Computed values

At the AM05 level, Na2SnZrSeS3 [Pm] shows a cell volume per atom of 22.4 Å^3/atom.
According to rev-vdW-DF2, InCuSe2 [#166] (on the lattice of YCuSe2) (remark: without LO-TO splitting) has a highest optical phonon frequency at Γ of 271 cm-1. In experiments on unstrained InCuSe2 (I-42d), the highest zone-centre phonon is 212 cm⁻¹ (unpolarised far-infrared reflectivity).
According to LDA, Nb4S3Se5 [P3m1] (+2.4% uniaxial strain along [1-100]) has a D(E) averaged from about 0.4 eV below to about 0.4 eV above E_F of 0.744 states/eV per atom.
According to r2SCAN, YB2C2 [I4/mcm] has an a-axis length of 5.331 angstrom, a unit-cell parameter c of 7.199 angstrom, a D_calc of 4.369 g/cm³ and a ⟨d_NN⟩ of 1.750 angstrom.